FeCoGa2 (P4/mmm, No. 123), in the FePtGa2 lattice | PBEsol | magnetization M 0.15 Bohr magnetons per atom
CrNb2CN2 (Immm, No. 71), (001) in-plane biaxial strain of +2.4% | PBEsol | distance from nitrogen to the furthest atom in its first coordination sphere 2.271 Å | strain perpendicular to the (001) plane -1.808 %
MnFeCoNi5 (Pmmm, No. 47) | PBEsol | density of electronic states g(E) within roughly 0.2 eV on either side of the Fermi level 0.808 states/eV per atom | spin polarisation near the Fermi level -16.11 % | highest spin magnetic moment among all atomic sites 3.051 μ_B
Mo6InSe8 Chevrel phase, (0001) in-plane biaxial strain of +1% | PBEsol | unit-cell edge length a 9.525 Å | unit-cell parameter c 11.85 Å | ρ_calc 7.076 g/cm³ | mean nearest-neighbor separation 2.547 Å | shortest Se nearest-neighbour distance 2.499 Å | distance from selenium to the furthest atom in its first coordination sphere 2.700 Å
Pb2ZrSnO6 (P4mm) | PBEsol | electron effective mass m* 0.37 mₑ
ordered YTa0.5Nb0.5O4 (C2, No. 5) | PBEsol | atomic volume 12.1 Å^3/atom
PdCo (R-3m, No. 166) | EAM (force field) (remark: not the ground state) | atomic volume 13.2 Å^3/atom
K2PdCl4 (P4/mmm, No. 123) | rev-vdW-DF2 (remark: without LO-TO splitting) | ω_max(Γ) 321 cm^-1 [experiment: highest zone-centre phonon 336 cm⁻¹ (vibrational spectroscopy)]
ordered CsNiCl1.5I1.5 (Cm, No. 8), ε_[001] = +1%, uniaxial | CHGNet 0.3.0+D3(BJ) (machine-learned potential) (remark: doubtful) | strain energy 0.239 meV atom⁻¹ | uniaxial stress σ (positive in tension) 0.241 GPa
RuCoNiGe6 (C2/c) | MACE-MPA-0 (machine-learned potential) | enthalpy of formation -0.15 eV atom⁻¹
Sb4AlGaN3P3 (P3m1, No. 156) | LDA | density of electronic states g(E) within roughly 0.4 eV on either side of the Fermi level 0.249 states/eV per atom
AlBAs2 (P-6m2, No. 187) | LDA | density of electronic states g(E) within roughly 0.4 eV on either side of the Fermi level 0.342 states/eV per atom
MoRu2Al (Fm-3m, No. 225), in the NbRu2Al lattice | PET-MAD-S 1.6 (machine-learned potential) | polycrystalline longitudinal elastic wave velocity v_l 5.760 km/s | polycrystalline shear wave velocity 2.917 km/s | θ_D from elastic constants 398.4 K
MnRuCo2Ge2 (P-3m1, No. 164) | PBE | enthalpy of formation -0.20 eV atom⁻¹
InGa2PBi2 (I-4m2), +3% biaxial strain in the (001) plane | PBEsol | density of electronic states g(E) within roughly 0.2 eV on either side of the Fermi level 0.163 states/eV per atom | strain energy 9.478 meV atom⁻¹ | mean biaxial stress (tension positive) 1.717 GPa
NbZrS2Te2 (P-6m2, No. 187) | rVV10 | atomic volume 24.3 Å^3/atom
B2 CoAl (Pm-3m, No. 221) | CHGNet 0.3.0 (machine-learned potential) | bulk elastic modulus 170 GPa [experiment: bulk modulus 162 GPa (CsCl type)]
PdNiSi2 (Pmn21, No. 31), (100) in-plane biaxial strain of +0.5% | PW91 | density of electronic states g(E) within roughly 0.2 eV on either side of the Fermi level 0.274 states/eV per atom
cubic K3Bi (Fm-3m, No. 225), ε_[110] = +1%, uniaxial | SevenNet-l3i5+D3(BJ) (machine-learned potential) | strain energy 0.138 meV atom⁻¹ | uniaxial stress σ (positive in tension) 0.116 GPa
V6GaSi (Pm-3, No. 200), under biaxial strain of -4.5% in the (001) plane, other dimensions fixed | PET-MAD-S 1.6 (machine-learned potential) | strain energy 66.01 meV atom⁻¹ | mean biaxial stress (tension positive) -20.26 GPa
HfSiCSn (R3m, No. 160) | rVV10 | min. optical phonon freq. at Γ (imag. as negative) 23.09 cm^-1
CoCdO2 (R-3m, No. 166), in the CoNiO2 lattice | PBE+U | density of electronic states g(E) within roughly 0.2 eV on either side of the Fermi level 0.992 states/eV per atom | ⟨v_F⟩ 0.653 10⁵ m/s | spin polarisation near the Fermi level -99.87 % | highest spin magnetic moment among all atomic sites 2.739 μ_B
CuAu-ordered In0.5Al0.5As (P-4m2, No. 115) | PET-OMat-S (machine-learned potential) | second-order elastic constant C44 40.55 GPa | Poisson's ratio (Hill) 0.268 | empirically predicted hardness H_V 4.723 GPa | polycrystalline longitudinal elastic wave velocity v_l 4.638 km/s | polycrystalline shear wave velocity 2.610 km/s | θ_D from elastic constants 290.5 K
ordered Hf0.5Ti0.5N (C2/m, No. 12) | PBEsol | unit-cell edge length a 10.22 Å | b-axis lattice constant 3.089 Å | unit-cell parameter c 5.365 Å | ρ_calc 10.13 g/cm³ | mean nearest-neighbor separation 2.140 Å | angle β between the conventional lattice vectors a and c 99.92 degrees
zinc-blende InP | GFN1-xTB (tight binding) | atomic volume 26.7 Å^3/atom [experiment: volume 25.41 Å³/atom (diffraction)]
ordered Cd0.5Zn0.5O (P-4m2, No. 115) | PBE | ρ_calc 6.036 g/cm³ | mean nearest-neighbor separation 2.064 Å | unit-cell edge length a 3.413 Å | unit-cell parameter c 4.953 Å | mean distance between the cadmium site and the 4 closest atoms 2.212 Å
Ge2BiSbTe5 (P3m1, No. 156) | LDA | harmonic mean of the directional hole effective masses 0.062 mₑ
CaYGaO4 (I4mm) | PBEsol (remark: doubtful: it includes the strain energy of another functional's geometry) | enthalpy of formation -2.89 eV atom⁻¹
Ga2AlN2Sb (P3m1, No. 156) | PBE | calculated VBM–CBM gap 0.00 eV
Sn4S2TeSe (Pm), +2.4% biaxial strain in the (001) plane, other dimensions held | LDA | calculated VBM–CBM gap 0.72 eV
Sr2AlNbO6 (P4/mmm, No. 123), in the Sr2RuNbO6 lattice | PBEsol | mean nearest-neighbor separation 2.141 Å | mean distance between the aluminum site and the 6 closest atoms 1.979 Å
AuCrSe2 (P-3m1, No. 164) | RPBE (remark: doubtful: it includes the strain energy of another functional's geometry) | enthalpy of formation -0.13 eV atom⁻¹